Calculated properties

HLE17 run on SbB3P3As [Cm] finished: calculated E_gap = 0.00 eV
r²SCAN run on Zr4Au4AlGa3 [P-43m], +1% uniaxial strain along [001] finished: median optical excitation energy = 2.667 eV, E_strained − E_unstrained = 0.689 meV per atom, uniaxial normal stress (compression negative) = 1.084 GPa
MACE-MPA-0 (machine-learned potential) run on MgCrGaO4 [Imma] (remark: not the ground state) finished: minimum optical phonon frequency ω_min at the Γ point (imaginary modes negative) = 186.2 cm⁻¹
HSE run on cubic PdSe2, 6 GPa finished: calculated E_gap = 0.00 eV; vs expt.: PdSe2 (Pbca) at ambient pressure: band gap = 0.4 eV (powder, resistivity)
GW (G0W0@r2SCAN) run on CsAgCdS2 [I-4m2] finished: calculated min. direct gap = 2.216 eV, median optical excitation energy = 7.151 eV; vs expt.: CsAgCdS2 (alloy, I4/mmm): band gap = 2.42 eV (diffuse reflectance)
r²SCAN run on Ir4Au5 [I4/mmm] finished: calculated E_gap = 0.00 eV
r²SCAN run on Fe2NiSn [P4/mmm] (remark: without LO-TO splitting) finished: highest Γ-point phonon frequency = 261 cm⁻¹
HSE run on HfNb2Pd15Si3 [Cmmm], uniaxial strain ∥ [010]: +1.6%, transverse dimensions constant finished: density of states within about 0.4 eV of the Fermi energy = 0.459 states/eV per atom
TASK run on Ca3SiN3 [R-3], on the lattice of Sr3SiN3 finished: effective mass of electrons = 1.09 m_e
HSE run on Pb2Mg2SSe3 [P3m1], on the lattice of Pb2Cd2SSe3 finished: effective mass of electrons = 0.45 m_e
GGA-PBEsol run on Co2Ga2Ge [P-3m1], (0001) in-plane biaxial strain of -2% finished: calculated E_gap = 0.00 eV
HSE run on CsRbWO4 [I-4] finished: calculated E_gap = 5.70 eV
SCAN run on MnFeB8 [P2/m] finished: calculated E_gap = 0.00 eV
GGA-PBEsol run on Mg2BeCd3S6 [P3m1] finished: B0 = 63 GPa
GGA-PBEsol run on RbInBiH [R3m] finished: calculated E_gap = 0.00 eV
TM run on Hf2VSSe5 [P3m1] finished: density of states within about 0.2 eV of the Fermi energy = 0.311 states/eV per atom, spin polarisation near the Fermi level = 73.55 %, largest local spin magnetic moment μ_spin = 1.325 Bohr magnetons
rVV10 run on C8H16N2O8S2 [P-1] (remark: doubtful: the cell isn't fully relaxed) finished: minimum optical phonon frequency ω_min at the Γ point (imaginary modes negative) = 36.76 cm⁻¹
HISS run on Co4Pd3Ni3 [P3m1], uniaxial strain ∥ [11-20]: +2%, transverse dimensions constant finished: net magnetic moment μ = 1.13 μB/atom
GGA-PBEsol run on NaIn2Br3 [Immm] finished: total (electronic + ionic) dielectric constant = 19.4
MACE-MPA-0 (machine-learned potential) run on Fe5RuPd4 [Cmmm] finished: B0 = 165 GPa
rMS-RPBEl run on Mn2Fe3Sn3 [Pmmm] (remark: doubtful: it includes the strain energy of another functional's geometry) finished: E_form = 0.06 eV atom⁻¹
GGA-PBEsol run on HfCoNi4 [F-43m] finished: density of states within about 0.2 eV of the Fermi energy = 1.298 states/eV per atom, spin polarisation near the Fermi level = -58.64 %, largest local spin magnetic moment μ_spin = 1.615 Bohr magnetons
PET-OMat-S (machine-learned potential) run on Mn3Fe6Ni4Pt2 [P-1] finished: E_form = -0.01 eV atom⁻¹
r²SCAN run on InGa3Al2N6 [C222] finished: effective mass of electrons = 0.21 m_e
MS2 run on C12H18Cd2Cl4N6S2 [P-1] (remark: doubtful: it includes the strain energy of another functional's geometry) finished: E_form = -0.24 eV atom⁻¹
LDA run on Cs2Ba2AsSb [P4mm] finished: cell volume per atom = 44.5 Å3/atom
PBEsol+SOC run on Mn3Se4 [Fd-3m] finished: calculated E_gap = 0.00 eV
GGA-PBEsol run on La3Zn2In4 [C2/m] finished: cell volume per atom = 25.8 Å3/atom
r²SCAN run on Ge3SeTe2 [Pmmn], +2.4% uniaxial strain along [100], other dimensions held finished: mean distance to the closest neighbouring atom = 2.738 angstrom, shortest Te–neighbor distance in the first coordination shell = 2.851 angstrom, maximum distance from Te to its first-shell neighbors = 3.148 angstrom
GGA-PBEsol run on MgMnF6 [P312] finished: density = 3.629 g/cm3, mean distance to the closest neighbouring atom = 1.838 angstrom, a = 4.769 angstrom, cell length c = 4.490 angstrom, average distance from the Mg site to its 6 nearest neighbors = 2.006 angstrom; vs expt.: MgMnF6 (LiSbF6 type, R-3): density = 3.39 g/cm³ (X-ray density)
HSE run on W3PtS6Se2 [P3m1] (remark: doubtful: it includes the strain energy of another functional's geometry) finished: E_form = -0.39 eV atom⁻¹
MACE-MPA-0 (machine-learned potential) run on Cu6Sn [R-3m] finished: minimum optical phonon frequency ω_min at the Γ point (imaginary modes negative) = 71.21 cm⁻¹